Crystal & Space group & System & Functional & Remark & Result & measured \\
\hline
triclinic MoO$_{3}$ (molybdenum trioxide) & P$\bar{1}$, #2 & - & rev-vdW-DF2 & - & theoretical band gap 1.9 eV & MoO3 (Pnma): optical gap 3.05 eV \\
orthorhombic Ho$_{2}$HfO$_{2}$N$_{2}$ & Pbam, #55 & - & hybrid DFT (HSE06) & - & highest zone-centre vibrational wavenumber from HSE06, excluding the LO shift 723 cm^-1; HSE06 I$_{IR}$ of the most intense line 2888 km/mol per formula unit; total IR intensity per unit volume (HSE06) 102.30 km/mol per Å³; strongest IR line intensity normalized to the sum of all IR intensities, calculated with HSE06 31 %; HSE06 frequency of the most intense IR mode 280 cm^-1 & - \\
tetragonal Pt$_{2}$Cu$_{5}$Be$_{5}$ intermetallic & P4/nmm, #129 & - & DFT (r2SCAN) & - & formation energy from the elements -0.3 eV per atom & - \\
cubic BaLaAlGeO$_{6}$ & F$\bar{4}$3m, #216 & temperature: 300 & DFT (r2SCAN) & - & κ$_{ph}$ ∥ c (300 K, BTE, r2SCAN) 3.53 W m-1 K-1; relative increase in r²SCAN κ$_{lat}$ at room temperature on removing phonon-isotope scattering 0.3 % & - \\
tetragonal vanadium tungsten silicide V$_{5}$WSi$_{2}$ & P$\bar{4}$m2, #115 & - & anisotropic Eliashberg theory in PBEsol & - & superconducting transition temperature from anisotropic Eliashberg theory 22.9 K & - \\
monoclinic GeW$_{2}$O$_{6}$ & P2$_{1}$/c, #14 & - & r²SCAN+U & - & mass density 9.08 g cm⁻³; energy relative to competing phases 25 meV per atom & - \\
Rb2Zn2Sb2I & I4/mmm & (105) surface & DFT (r2SCAN) & - & surface energy γ 0.3 J/m2 & - \\
MgCdIn2 & P4/mmm & - & DFT (r2SCAN) & - & r2SCAN electron-phonon resistivity at room temperature in the lowest-resistivity direction 7.28 uOhm cm; r2SCAN electrical resistivity anisotropy ratio (max/min) 1.23; r2SCAN electron-phonon resistivity at 77 K in the Ziman approximation 1.71 uOhm cm; phonon-limited temperature coefficient of resistivity α (r2SCAN, 300 K) 0.342 % per K; τ$_{Drude}$ (300 K, r2SCAN) 6.9 fs; Drude plasma frequency calculated with r2SCAN 9.59 eV & - \\
hexagonal potassium niobium telluride KNbTe$_{2}$ & P6$_{3}$/mmc, #194 & - & DFT (r2SCAN) & - & net magnetization 0.0 Bohr magnetons per atom & - \\
orthorhombic gadolinium gallium oxide Gd$_{3}$GaO$_{6}$ & Cmc2$_{1}$, #36 & - & DFT (r2SCAN) & the magnetic order is undecided & maximum atomic magnetic moment μ$_{max}$ 6.86 μ_B; saturation magnetic polarisation J$_{s}$ 0.00 T; E(lowest non-FM order) − E(FM) -3 meV per magnetic atom & - \\
MgPo & P63/mmc & (10-11) surface & r²SCAN+rVV10 & - & surface energy γ 0.5 J/m2 & - \\
monoclinic Na$_{2}$SnGeS$_{3}$ & Cm, #8 & - & DFT (r2SCAN) & - & net magnetization 0.0 Bohr magnetons per atom & - \\
monoclinic Li$_{2}$MgTa$_{2}$Nb$_{2}$O$_{8}$ & P2/m, #10 & - & DFT (r2SCAN) & - & shear modulus μ 120 GPa; Young modulus 293 GPa & - \\
monoclinic Mn$_{2}$GeO$_{6}$ & C2/m, #12 & - & hybrid DFT (HSE06) & - & volume per atom 11 A^3/atom & - \\
orthorhombic GaTeBr & Cmc2$_{1}$, #36 & - & HSE06+D3 & - & theoretical band gap 2.9 eV & - \\
monoclinic thallium gallium oxide TlGaO$_{2}$ & C2, #5 & - & r²SCAN+rVV10 & - & mass density 8.28 g cm⁻³; atomization energy per atom 4.38 eV per atom & - \\
rhombohedral Cu$_{6}$TiGeTa$_{6}$O$_{22}$ & R$\bar{3}$, #148 & - & r²SCAN+U & - & mass density 7.93 g cm⁻³; energy relative to competing phases 20 meV per atom & - \\
Th5Sn3B & P63/mcm & - & DFT (PBEsol) & - & volume per atom 27 A^3/atom & - \\
monoclinic NdO(OH) & P2$_{1}$, #4 & - & r²SCAN+rVV10 & - & formation energy from the elements -2.8 eV per atom & - \\
Li5Cu(PO4)2 & P21/m & - & r²SCAN+U & - & volume per atom 10 A^3/atom & - \\
BaCdO2 & Pnma & temperature: 300 & DFT (r2SCAN) & - & κ$_{ph}$ ∥ c (300 K, BTE, r2SCAN) 3.43 W m-1 K-1 & - \\
monoclinic BeP$_{2}$ (beryllium diphosphide) & C2/c, #15 & - & hybrid DFT (HSE06) & - & formation energy from the elements -0.4 eV per atom & - \\
tetragonal magnesium zinc arsenide MgZn$_{2}$As$_{2}$ & P4$_{2}$/nmc, #137 & - & DFT (r2SCAN) & - & bulk modulus B$_{0}$ 62 GPa & - \\
orthorhombic zirconium palladium antimonide ZrPdSb & Pnma, #62 & - & DFT (r2SCAN) & - & spin polarization of the current (negative for minority spin) 0.00 %; lowest Drude plasma frequency in any crystal direction 2.00 eV; maximum plasma frequency over all directions 2.87 eV; bulk resistivity times mean free path, ρ$_{0λ}$ 28.4 10⁻¹⁶ Ω m²; resistivity–mean free path product along the most favorable axis 21.6 10⁻¹⁶ Ω m²; resistivity times electron mean free path along the axis where the product is largest 40.1 10⁻¹⁶ Ω m² & - \\
monoclinic rubidium molybdenum fluoride RbMoF$_{4}$ & P2$_{1}$/c, #14 & temperature: 300 & Boltzmann equation in r²SCAN & without scattering by spins & average lattice thermal conductivity at room temperature from the Boltzmann transport equation with r2SCAN 0.56 W m-1 K-1; lattice contribution to the thermal conductivity along the least conducting axis at room temperature, calculated by solving the BTE with the r²SCAN functional 0.39 W m-1 K-1; κ$_{L}$ anisotropy (max/min) at room temperature from the r²SCAN phonon BTE 1.77 & - \\
orthorhombic scandium tantalum carbide ScTa$_{2}$C$_{3}$ & Immm, #71 & - & DFT (r2SCAN) & - & net magnetization 0.0 Bohr magnetons per atom & - \\
cubic potassium ruthenium oxide KRuO$_{3}$ & Pm$\bar{3}$m, #221 & temperature: 300 & DFT (r2SCAN) & - & four-phonon contribution to the total scattering rate of heat-carrying phonons at room temperature (BTE, r2SCAN) 10.6 %; phonon mean-free-path at a normalised accumulated thermal conductivity of 0.5 at room temperature (Peierls–Boltzmann equation, r²SCAN) 11.4 nm; relative increase in r²SCAN κ$_{lat}$ at room temperature on removing phonon-isotope scattering 1.8 % & - \\
rhombohedral zinc palladium oxide ZnPdO$_{3}$ & R3c, #161 & - & r²SCAN+rVV10 & - & formation energy from the elements -1.0 eV per atom & - \\
titanite-type CaGe$_{2}$O$_{5}$ & C2/c, #15 & - & r²SCAN+rVV10 & - & mass density 4.88 g cm⁻³; energy relative to competing phases 8 meV per atom; atomization energy per atom 5.42 eV per atom & CaGe2O5 (phase not stated): density 4.86 g/cm³ \\
orthorhombic magnesium zinc oxide MgZn$_{2}$O$_{3}$(150) & Immm, #71 & - & DFT (r2SCAN) & - & surface energy γ 1.1 J/m2 & - \\
orthorhombic Cs$_{6}$Ni$_{3}$As$_{2}$P$_{4}$ & Cmcm, #63 & - & DFT (r2SCAN) & - & net magnetization 0.0 Bohr magnetons per atom & - \\
GaAlO3 & R-3 & - & hybrid DFT (HSE06) & - & theoretical band gap 6.0 eV & GaAlO3 (alloy, R-3c): band gap 6.45 eV (film, XPS energy-loss onset) \\